Simulation summary

[r2SCAN, against HSE06's band edges] scheelite-type hafnium germanate, Ru interstitial: defect's donor level, below the conduction-band bottom = 2.40 eV, defect's acceptor level, above the valence-band top = 4.39 eV, defect's deepest level, from the nearer band edge = 2.40 eV
[r²SCAN] Pr4O5 [I4/m]: density = 6.72 g/cm³, energy above competing phases = 191 meV/atom, states at Fermi level = 0.30 per eV per atom
[r²SCAN] CdTiO3 [R3c]: volume = 11.3 Å³ per atom [measured: CdTiO3 (Pna21): volume = 11.03 Å³/atom (diffraction)]
[r²SCAN] β1-Cu3Al: bulk modulus = 152 GPa
[r2SCAN+rVV10] Ba4Ge2Te3 [F-43m]: formation energy = -1.32 eV per atom
[r²SCAN] Na10LiAl11O22 (041) [Cm, monoclinic] (remark: may be polar): surface energy = 1.44 J/m²
[r²SCAN] MnFe5Ir2 [P4/mmm]: gain of a non-collinear order over the lowest collinear one = 0.0 meV per magnetic atom, gain of a non-collinear order with the crystal held = 0.0 meV per magnetic atom, gain of a non-coplanar order over the lowest flat or collinear one = 0.0 meV per magnetic atom, gain of the lowest order found, collinear or not, over the try's own = 0.0 meV per magnetic atom, net moment per magnetic atom with spins free to turn = 1.83 μB, magnetisation with spins free to turn = 1.25 T
[a learned potential, on slabs that it relaxed and DFT didn't] K3PO4 (TKP) [Pnma, orthorhombic]: mean surface energy of the equilibrium shape, from slabs that a learned potential relaxed and DFT didn't = 0.43 J/m², share of the equilibrium shape on its main form of face, from slabs that a learned potential relaxed and DFT didn't = 51 %, flatness of the equilibrium shape, from slabs that a learned potential relaxed and DFT didn't = 1.02, elongation of the equilibrium shape, from slabs that a learned potential relaxed and DFT didn't = 1.15, sphericity of the equilibrium shape, from slabs that a learned potential relaxed and DFT didn't = 0.87
[r2SCAN+rVV10] InGa3Se5 [P1, triclinic]: formation energy = -0.65 eV per atom
[r²SCAN] Mo2SnB2 [I-4m2, tetragonal]: density = 8.28 g/cm³, energy above competing phases = 128 meV/atom, cohesive energy = 5.67 eV/atom, states at Fermi level = 0.41 per eV per atom
[r2SCAN+U] LaMoO4 [P21/c, monoclinic]: free energy of adsorbed OH = -0.32 eV
[r²SCAN] GdMg11AlSi11O36 [Pm, monoclinic] (remark: the magnetic order is undecided): net magnetic moment = 0.12 μB per atom